DFT results

Task: estimate the optB88-vdW result for HfTe2 [P63mc].
Answer: volume 31.1 Å³/atom

Q: What does vdW-DF3-opt2 give for AlB2N3 [P63/m]?
A: The hole mass (harmonic mean over directions) is 1.213 m_e.

Q: What does MACE-MPA-0 (machine-learned potential) give for RhHfLiGe [F-43m]?
A: The energy of formation is -0.73 eV/atom.

Measurements on Mo3Si (Pm-3n) find a volume of 14.64 Å³/atom (diffraction).
Q: What does r²SCAN give for Cr3Si-type Mo3Si?
A: The volume is 14.6 Å³/atom.

Q: What does optB88-vdW give for Na3Ba3Sb2Bi [P-62m]?
A: The hole mass (harmonic mean over directions) is 0.218 m_e.

When unstrained Bi2O3 (P21/c) is measured, the volume is 16.47 Å³/atom (diffraction).
Q: What does PBEsol give for alpha-Bi2O3 [P21/c] (-1% uniaxial strain along [100])?
A: The volume is 16.2 Å³/atom.

Q: What does r²SCAN give for AlTlO2 [Ima2] (remark: doubtful)?
A: The mean electron mass is 0.57 m_e.

Task: estimate the SevenNet-l3i5 (machine-learned potential) result for TiZrC [R3m].
Answer: volume 15.9 Å³/atom

Task: estimate the PET-OMAD-S (machine-learned potential) result for Ti3Pb [I4/mmm].
Answer: energy of formation -0.12 eV/atom

Q: What does TASK give for SiC2N4 [Pn-3m] (+1.2% biaxial strain in the (111) plane)?
A: The median energy of the optical transitions is 7.651 eV.

Task: estimate the LDA (VWN) result for α′-InAg3 [Pm-3m] (-1.2% uniaxial strain along [110]).
Answer: density of states within about 0.2 eV of the Fermi level 0.298 states/eV per atom and mean Fermi velocity 12.19 10⁵ m/s

Q: What does HSE06 give for Mg6Mo [Fm-3m]?
A: The calculated band gap is 0.00 eV.